LiYbPb (P-6m2): theory against experiment

Volume. Calculations give 24.67 Å³/atom with r2SCAN, 24.2 Å³/atom with r²SCAN+rVV10, 26.33 Å³/atom with MACE-MPA-0 (machine-learned potential) and 23.97 Å³/atom with PBEsol. In the lab it is 25.42 Å³/atom (293 K, diffraction).

Lattice constant c. Calculations give 10.72 Å with r2SCAN. Measurements give 10.921 Å (293 K, diffraction).

Lattice constant a. Calculations give 4.868 Å with r2SCAN. Experiment gives 4.918 Å (293 K, diffraction).